Sc4ZrN5 [I4/m], on the lattice of Y4ZrN5 by r2SCAN+SOC → DOS near E<sub>F</sub> (about ±0.2 eV) 0.180 states/eV per atom
orthorhombic Hf<sub>3</sub>Pt [#63] by GGA-PBEsol → DOS near E<sub>F</sub> (about ±0.2 eV) 1.126 states/eV per atom, G<sub>H</sub> 32.16 GPa, Young's modulus (Voigt–Reuss–Hill average) 89.23 GPa, ν (Hill average) 0.387, longitudinal sound velocity v<sub>l</sub> (polycrystalline) 3.399 km s⁻¹, polycrystalline transverse sound velocity 1.458 km s⁻¹
La6GeSb2 [Amm2] by GGA-PBEsol → DOS near E<sub>F</sub> (about ±0.2 eV) 1.147 states/eV per atom
TaW2S2Se4 [P3m1] by HSE → DOS near E<sub>F</sub> (about ±0.2 eV) 0.317 states/eV per atom
Hg2ZnTe3 [P-3m1] by HISS (remark: doubtful) → DOS near E<sub>F</sub> (about ±0.2 eV) 0.442 states/eV per atom
cubic HgF [#216] by MN12-L → DOS near E<sub>F</sub> (about ±0.2 eV) 0.381 states/eV per atom, Fermi-surface average of v<sub>F</sub> 6.398 10⁵ m/s
rhombohedral Mg<sub>2</sub>RhCuO<sub>6</sub> [#146], +3% uniaxial strain parallel to [11-20] by r²SCAN (remark: doubtful: the average over energy may be far from the value at the Fermi level itself, and can even change the other way) → DOS near E<sub>F</sub> (about ±0.2 eV) 0.568 states/eV per atom
orthorhombic Rh<sub>2</sub>NiCuAl<sub>6</sub> [#38] by GGA-PBEsol (remark: doubtful) → DOS near E<sub>F</sub> (about ±0.2 eV) 0.320 states/eV per atom
MgMnPt2N [P4/mmm] by LAK (remark: not the ground state) → DOS near E<sub>F</sub> (about ±0.2 eV) 0.299 states/eV per atom, near-E<sub>F</sub> spin polarization -21.78 %, max. atomic spin moment m<sub>s</sub> 3.768 μB
tetragonal WGe<sub>2</sub> [#139], +1.2% equibiaxial strain in (110) by HSE → DOS near E<sub>F</sub> (about ±0.2 eV) 0.127 states/eV per atom, E<sub>strain</sub> 6.513 meV/atom, ⟨σ<sub>∥</sub>⟩ (tension positive) 5.660 GPa
cubic PbNiO<sub>3</sub> [#221] by r²SCAN (remark: doubtful) → DOS near E<sub>F</sub> (about ±0.2 eV) 0.622 states/eV per atom
tetragonal Ca<sub>2</sub>Ir<sub>4</sub>ZnSn<sub>3</sub> [#115] by optB88-vdW → DOS near E<sub>F</sub> (about ±0.2 eV) 0.416 states/eV per atom
La2Ir3PdSi4 [P-4m2] by HSE → DOS near E<sub>F</sub> (about ±0.2 eV) 0.488 states/eV per atom
tetragonal Mg<sub>2</sub>Zr<sub>2</sub>Mn [#139], -1% uniaxial strain parallel to [110] by GGA-PBEsol → DOS near E<sub>F</sub> (about ±0.2 eV) 0.755 states/eV per atom, E<sub>strain</sub> 0.045 meV/atom, uniaxial stress σ (positive in tension) -0.154 GPa
L12 Fe<sub>3</sub>Ga, -1.5% uniaxial strain parallel to [111] by LDA → DOS near E<sub>F</sub> (about ±0.2 eV) 0.798 states/eV per atom, Fermi-surface average of v<sub>F</sub> 2.586 10⁵ m/s, near-E<sub>F</sub> spin polarization 5.89 %, max. atomic spin moment m<sub>s</sub> 2.160 μB, E<sub>strain</sub> 2.840 meV/atom, uniaxial stress σ (positive in tension) -5.274 GPa [expt.: unstrained Fe3Ga (Fm-3m): ordered moment = 1.7 μB (for Fe)]
orthorhombic ZrMo<sub>5</sub> [#65] by r2SCAN+rVV10 → DOS near E<sub>F</sub> (about ±0.2 eV) 0.462 states/eV per atom
orthorhombic Sr<sub>3</sub>C [#67] by r²SCAN → DOS near E<sub>F</sub> (about ±0.2 eV) 1.022 states/eV per atom
hexagonal Ag<sub>6</sub>InSn [#187] by GGA-PBEsol → DOS near E<sub>F</sub> (about ±0.2 eV) 0.297 states/eV per atom
cubic EuAg<sub>4</sub>Sn [#216] by r²SCAN → DOS near E<sub>F</sub> (about ±0.2 eV) 0.512 states/eV per atom, near-E<sub>F</sub> spin polarization 88.78 %, max. atomic spin moment m<sub>s</sub> 6.520 μB
hexagonal Mg<sub>3</sub>Y<sub>3</sub>Au<sub>2</sub>Cu [#189], +1.2% equibiaxial strain in (11-20) by BEEF-vdW → DOS near E<sub>F</sub> (about ±0.2 eV) 0.783 states/eV per atom
C15 NbCr<sub>2</sub> [#227], +2% uniaxial strain parallel to [110] by LDA → DOS near E<sub>F</sub> (about ±0.2 eV) 1.216 states/eV per atom
tetragonal HfTa<sub>4</sub>W<sub>5</sub> [#123] by WC → DOS near E<sub>F</sub> (about ±0.2 eV) 0.895 states/eV per atom
trigonal Ti<sub>3</sub>MoAl<sub>2</sub> [#164], -0.75% uniaxial strain parallel to [0001] by MS-B86bl (remark: doubtful: the average over energy may be far from the value at the Fermi level itself, and can even change the other way) → DOS near E<sub>F</sub> (about ±0.2 eV) 0.402 states/eV per atom
tetragonal Ir<sub>4</sub>AuSn<sub>5</sub> [#123] by GGA-PBEsol (remark: doubtful) → DOS near E<sub>F</sub> (about ±0.2 eV) 0.610 states/eV per atom
tetragonal CoCuAl<sub>3</sub> [#107] by v2-sregTM → DOS near E<sub>F</sub> (about ±0.2 eV) 0.415 states/eV per atom
orthorhombic Ni<sub>2</sub>Co<sub>7</sub> [#71], +2% (100) biaxial strain, out-of-plane dimension fixed by GGA-PBEsol → DOS near E<sub>F</sub> (about ±0.2 eV) 1.111 states/eV per atom, near-E<sub>F</sub> spin polarization -72.16 %, max. atomic spin moment m<sub>s</sub> 1.735 μB, E<sub>strain</sub> 14.04 meV/atom, ⟨σ<sub>∥</sub>⟩ (tension positive) 10.24 GPa
orthorhombic Au<sub>2</sub>Cu<sub>3</sub>NiIn<sub>2</sub> [#38] by HSE12+SOC → DOS near E<sub>F</sub> (about ±0.2 eV) 0.233 states/eV per atom
orthorhombic MnAuNiAl [#47] by HISS (remark: not the ground state; doubtful: it relaxed to a cell whose proportions differ from the given one's by over 8%) → DOS near E<sub>F</sub> (about ±0.2 eV) 0.236 states/eV per atom, near-E<sub>F</sub> spin polarization -10.96 %, max. atomic spin moment m<sub>s</sub> 4.383 μB
monoclinic CrTi<sub>2</sub>NbN<sub>4</sub> [#12] by GGA-PBEsol → DOS near E<sub>F</sub> (about ±0.2 eV) 0.519 states/eV per atom, near-E<sub>F</sub> spin polarization 3.84 %, max. atomic spin moment m<sub>s</sub> 1.167 μB
inverse Heusler Fe<sub>2</sub>CoGe, +2% strain along the [001] axis, no transverse cell relaxation by r²SCAN → DOS near E<sub>F</sub> (about ±0.2 eV) 0.703 states/eV per atom, Fermi-surface average of v<sub>F</sub> 3.573 10⁵ m/s, near-E<sub>F</sub> spin polarization -42.66 %, max. atomic spin moment m<sub>s</sub> 2.829 μB, uniaxial stress σ (positive in tension) 4.280 GPa
orthorhombic V<sub>4</sub>W<sub>4</sub>Sn [#44], at p = 4 GPa by r²SCAN → DOS near E<sub>F</sub> (about ±0.2 eV) 0.918 states/eV per atom
FeRhPt [I4mm] by r²SCAN (remark: not the ground state) → DOS near E<sub>F</sub> (about ±0.2 eV) 0.672 states/eV per atom, Fermi-surface average of v<sub>F</sub> 5.048 10⁵ m/s, near-E<sub>F</sub> spin polarization -34.62 %, max. atomic spin moment m<sub>s</sub> 3.414 μB